hexagonal close-packed Ag, under biaxial strain of +0.5% in the (0001) plane
functional: EAM (force field)
volume: 17.2 Å³/atom
experimental value: unstrained Ag (P63/mmc): volume = 17.81 Å³/atom (diffraction)